Calculated properties

At the MS0 level, SnPbS₂ (Amm2, no. 38) (-1% biaxial strain in the (001) plane) (remark: doubtful) shows a hole mass (harmonic mean over directions) of 0.197 m_e.

According to GFN1-xTB (tight binding), Al₂Ga₃As₅ (I4̄m2, no. 119) (+2% biaxial strain in the (001) plane, other dimensions held) has an energy relative to the unstrained cell of 7.057 meV/atom and a mean in-plane stress, positive in tension of 2.308 GPa.

According to r²SCAN, MoLa₂O₆ (I4̄2m, no. 121) (at 6 GPa) has a lattice constant a of 4.190 Å, a lattice constant c of 16.11 Å, a density of 5.514 g/cm³, a mean distance to the nearest neighbour of 2.037 Å, a shortest distance from O to its first shell of neighbours of 1.760 Å and a longest distance from O to its first shell of neighbours of 2.384 Å. Experimentally, MoLa2O6 (I-42m) at ambient pressure has a = 4.089, c = 15.99 Å (diffraction).

At the LDA level, AuRbSe (Cmcm, no. 63) (-2% biaxial strain in the (001) plane) shows a computed band gap of 1.59 eV.

At the r²SCAN level, Zr₆GeP₂ (P6̄2m, no. 189) shows a volume of 19.3 Å³ per atom.

According to PET-OMat-S (machine-learned potential), SnHgAg₂S₂Se₂ (Amm2, no. 38) has a transverse speed of sound in a polycrystal of 1.588 km/s and an elastic Debye temperature of 177.0 K.

According to MS0, Pb3MgS4 (Pmm2) has a computed band gap of 0.73 eV.

According to LDA, GaAgP₂Se₆ (P3̄1c, no. 163) has a computed smallest direct gap of 0.561 eV. In the lab, GaAgP2Se6 (α, orthorhombic, Pbca) shows a band gap of 2.6 eV.